tristrontium silicate (P$\bar{4}$3m) was studied in rigid-ion Morse (force field), where its volume per atom equals 16.5 Å^3/atom. Measurements on Sr3SiO5 (P4/ncc) find a volume of 14.44 Å³/atom (diffraction).
Within DFT (r2SCAN), ZnCN2 (R-3m) is found to have a volume per atom of 10.6 Å^3/atom. In the lab, ZnCN2 (I-42d) shows a volume of 13.16 Å³/atom (293 K, diffraction).